r2SCAN0 predicts that Ca6MoWO12 [R-3] has a calculated electronic band gap of 5.17 eV.
r2SCAN predicts that In$_{3}$Te$_{2}$ [R-3m, rhombohedral] (at 3 gigapascals) has a calculated electronic band gap of 0.00 eV.
HSE06 predicts that Zr4TiCrN6 [C2/m] has a calculated electronic band gap of 0.00 eV.
mBJ gives SnSSe [Ima2] (Ima2 order with 71% unlike pairs) a calculated electronic band gap of 2.50 eV. Measurements on SnSSe (alloy, P-3m1) find a band gap of 1.59 eV (nanostructure, diffuse reflectance).
LDA predicts that Zr$_{2}$Sn [I4/mmm, tetragonal] has a calculated electronic band gap of 0.00 eV.
LDA predicts that ordered Hf$_{0.25}$Zr$_{0.25}$Ti$_{0.5}$PdCuGa [I-42m, tetragonal] (at 7.5 gigapascals) has a calculated electronic band gap of 0.00 eV.
HSE06 predicts that Rh$_{4}$NiFe$_{5}$ [P3m1, trigonal] has a calculated electronic band gap of 0.00 eV.
revTPSS predicts that Ti$_{2}$Rh [I4/mmm, tetragonal] (uniaxial [001] strain of +3%, laterally clamped) has a calculated electronic band gap of 0.00 eV. As measured, unstrained Ti2Rh (phase not stated) has a band gap of 0 eV (a metal, no gap).